Computed values

## CsRb2WO3F3 [R3]
DFT-r2SCAN results
Debye temperature derived from elastic moduli: 206.9 K

## IrAl2 [P-62m]
DFT-PBEsol results
D(E) averaged from about 0.2 eV below to about 0.2 eV above EF: 0.243 states/eV per atom
arithmetic mean of the Voigt and Reuss shear moduli: 80.51 GPa
modulus of elasticity (Hill average): 210.7 GPa
elastic stiffness c11: 331.3 GPa
elastic stiffness c12: 169.3 GPa
elastic stiffness c13: 98.91 GPa

## SrMg2Sb2O8 [R-3]
DFT-r2SCAN results
E_f: -2.1 eV atom⁻¹

## γ-GaSe [R3m]
SCAN+rVV10 results
atomic volume: 24 Å³ per atom
lab value: GaSe (P63/mmc): volume 24.13 Å³/atom (diffraction)

## B3P2N [P3m1]
DFT-PBEsol results
remark: doubtful: the gap is so narrow that the bands may be inverted
CBM effective mass: 0.47 mₑ

## Sn6Si3Ge [R3m], uniaxial strain ε = +0.5% along [11-20]
DFT-PBEsol results
total energy per atom referenced to zero strain: 0.188 meV per atom
longitudinal stress in uniaxial tension (+) or compression (−): 0.417 GPa

## Al3Co2W [P4/mmm]
DFT-PBEsol results
bulk modulus: 197 GPa

## Ir2Rh2Cu [Cm], at 20 GPa
DFT-HSE06 results
D(E) averaged from about 0.2 eV below to about 0.2 eV above EF: 0.692 states/eV per atom

## Mg2BeHg3Se3Te3 [Cm]
PET-MAD-S 1.6 (machine-learned potential) results
atomic volume: 29 Å³ per atom

## RhLiS2 [P-3m1]
DFT (LDA) results
remark: doubtful
average high-frequency dielectric constant: 15.42
n_avg (long-wavelength limit, mean over directions): 3.927

## HgMn3Se2Te2 [P3m1]
HSE12 results
remark: not the ground state
calculated energy gap: 1.3 eV

## BiCu2LiS4 [I-42m]
DFT-HSE06 results
remark: doubtful
calculated direct gap Eg,dir: 0.251 eV

## LaNaS2 [R-3m]
DSH results
calculated energy gap: 4.1 eV

## W5V3 [Im-3m], in the unit cell of Nb3W5
DFT-r2SCAN results
average nearest-neighbour interatomic distance: 2.781 Å
mean V-site bond distance (CN = 8): 2.781 Å

## Y2O2Se [P-3m1], uniaxial strain ε = -3% along [11-20]
DFT-HSE06 results
calculated energy gap: 3.0 eV

## anatase HfO2, under 3 GPa
DFT-r2SCAN results
remark: doubtful: two programs disagree under PBEsol
Tr(κL)/3 at 300 K: 17.60 W/(m K)
lattice thermal conductivity perpendicular to the c axis at 300 K: 21.93 W/(m K)
lattice thermal conductivity κL along c at 300 K: 8.952 W/(m K)
directionally averaged lattice thermal conductivity at 300 K without isotope scattering: 17.67 W/(m K)
lab value: HfO2 (monoclinic, P21/c) at ambient pressure: thermal conductivity 1.67 W/(m K) (311 K), thermal conductivity 1.14 W/(m K); HfO2 (phase not stated) at ambient pressure: thermal conductivity 1.73 W/(m K) (ceramic)